Ag2NbS8P2 [#62] by PBE0 => computed band gap 3.4 eV
LaSbS2Br2 [#14] by r2SCANh => volume 30 Å³ per atom; vs measured: volume = 28.48 Å³/atom (diffraction)
NiLuSi3 [#65] by r2SCAN+rVV10 => formation energy -0.7 eV per atom
indium monotelluride-II by rVV10 => formation energy -0.3 eV per atom; vs measured: InTe (I4/mcm): formation enthalpy = -17.2 kcal/mol (298 K)
Bi2Ge3O9 [P63/m] by SCAN => formation energy -1.6 eV per atom
Sn2BaS5 [#56] by r2SCANh => lattice constant a 6.688 Å, lattice constant b 10.719 Å, lattice constant c 11.576 Å; vs measured: a = 6.674, b = 10.607, c = 11.394 Å (293 K, diffraction, on the paper's own axes)
C40 chromium disilicide [#180] by revTPSS => volume 12 Å³ per atom; vs measured: volume = 12.02 Å³/atom (diffraction)
HgCl [I4/mmm], on the r2SCAN+rVV10 structure by G0W0@r2SCAN, plus r2SCAN's shift by spin-orbit coupling => computed band gap 4.0 eV; vs measured: band gap = 3.5 eV
orthorhombic lanthanum gallate by BLYP => electronic permittivity 5.00
rhombohedral sulfur by MS2 => longitudinal speed of sound 1.92 km/s, transverse speed of sound 1.17 km/s, Debye temperature 115 K; vs measured: S (α, orthorhombic, Fddd): Debye temperature = 527 K (298 K)
SnP2S6 [#146] by PBE+D3 => lattice constant a 5.995 Å, lattice constant c 19.193 Å; vs measured: a = 5.999, c = 19.424 Å (layered rhombohedral R3, hexagonal setting)
cobalt carbonate (CoCO3) [#167] by r2SCAN0 => volume 9 Å³ per atom; vs measured: volume = 9.37 Å³/atom (diffraction)
lithium fluoride (LiF) [#225] by r2SCAN => isotropic shear modulus 57.8 GPa, isotropic Young's modulus 139 GPa, isotropic Poisson's ratio 0.202, elastic constant C11 139 GPa, elastic constant C12 46.9 GPa, elastic constant C13 46.9 GPa; vs measured: shear modulus = 48.8 GPa, Young's modulus = 116 GPa (cubic, 293 K, polycrystal average from single-crystal data), Poisson's ratio = 0.214, C11 = 111 GPa (rock-salt, single crystal, 293 K), C12 = 46 GPa (cubic, single crystal, 298 K)
potassium nonahydridorhenate (K2ReH9) [#189] by r2SCAN => lattice constant c 5.504 Å; vs measured: a = 9.599, c = 5.549 Å (diffraction)
rock-salt gadolinium nitride by r2SCAN => spin moment of Gd 6.93 μB; vs measured: GdN (Fm-3m): ordered moment = 7 μB (film, 79.4 nm, for Gd, SQUID saturation magnetisation)
zinc-blende cadmium telluride by vdW-DF2 => formation energy -0.5 eV per atom; vs measured: formation enthalpy = -24.33 kcal/mol (ZnS type, 298 K)